DFT results

compound	space group	case	measured	functional	result
Y4N2S3	C2/m	-	-	PBE	net spin moment 0.00 μB/atom
Ag₅Fe₃O₁₀Zn₂	C2/m, No. 12	-	-	r²SCAN	volume per atom 11.9 Å³/atom
YW2B2	C2/c	-	-	PBE	theoretical Eg 0.00 eV
BrCl₄CsHg₄	C2/m, No. 12	-	-	HSE06	theoretical Eg 3.41 eV
As₂LaPd₂	P4/mmm, No. 123	-	-	r²SCAN	net spin moment 0.00 μB/atom
Cl₆MnNiRb₂	P4/mmm, No. 123	-	-	r²SCAN+U+rVV10	volume per atom 23.9 Å³/atom
CrO₃Sr₂	Immm, No. 71	start: r²SCAN	-	DFT (r²SCAN)	band gap of the r2SCAN starting point for G0W0 1.13 eV
BaN₂Si	Cmce, No. 64	-	optical gap 4.1 eV (roughly, at an unstated temperature)	HSE06	theoretical lowest direct bandgap 4.28 eV